Calculations on Sr4PbS5 in I4/mmm with r²SCAN+SOC (remark: doubtful: it includes the strain energy of another functional's geometry) yield a ΔH_f of -2.11 eV/atom.
Calculations on ordered Si0.5Ge0.125Sn0.375 in Pmm2 with HISS (remark: without LO-TO splitting) yield a highest Γ-point phonon frequency of 459 1/cm.
With GGA-PBEsol, we obtain for ordered GaP0.2As0.6Sb0.2 in R3m ([11-20] axis strained uniaxially by +0.75%) a lattice parameter c of 49.42 angstrom, a density ρ of 5.164 g/cm3, an avg. NN distance r_NN of 2.441 angstrom, a distance from arsenic to the closest atom in its first coordination shell of 2.433 angstrom, a longest As bond length in the first coordination shell of 2.471 angstrom and a mean transverse normal strain of -0.216 %.
Calculations on In3Bi2 in P-3m1 (in the In3Sb2 lattice) with HSE03 yield a calculated band gap E_g of 0.00 eV.
With r²SCAN+D4, we obtain for RaAlO6I in P312 a low-frequency dielectric constant of 8.7.
Calculations on Hf6NiGa2 in P-62m with r²SCAN yield an average DOS within approximately ±0.2 eV of the Fermi level of 0.933 states/eV per atom.
Calculations on YAgZrS4 in Imma with GGA-PBEsol yield an incompressibility of 72 GPa.
Calculations on Ti2GaN in R-3m with BEEF-vdW yield a ΔH_f of -1.11 eV/atom.
Calculations on 2H-tungsten disulphide (at a pressure of 6 GPa) with r²SCAN+D3(BJ) (remark: without LO-TO splitting) yield a highest Γ-point phonon frequency of 462 1/cm. In experiments on WS2 (P63/mmc), the highest zone-centre phonon is 438 cm⁻¹ (at 300 K, by infrared reflectance, on a pressed pellet).
With SG4, we obtain for ordered Mg0.2Cd0.8Te in R3m a calculated minimum direct band gap of 0.931 eV.
Calculations on CoSnCl2F4 in P-1 with HSEsol yield an electron band mass of 0.50 m₀.
Calculations on YZrNi4Al2 in P-6m2 with PET-OMat-S (machine-learned potential) yield a mean atomic volume of 15.5 Å³ per atom.
With GGA-PBEsol, we obtain for CsRb3I8 in Cm (remark: doubtful) a harmonic average of the effective mass of holes over crystal directions of 0.238 m₀.
Calculations on LaYO2Se in I4mm with r²SCAN yield a mean atomic volume of 19.2 Å³ per atom.
With HSE, we obtain for cubic double perovskite strontium aluminum tantalate ([001] axis strained uniaxially by +2.4%) a calculated minimum direct band gap of 5.159 eV, a strain energy E_s of 4.802 meV/atom and a uniaxial stress σ (positive in tension) of 5.230 GPa.
With PET-OMat-S (machine-learned potential), we obtain for Ta2WTiC4 in Amm2 a minimum optical phonon frequency ω_min at the Γ point (imaginary modes negative) of 111.8 1/cm.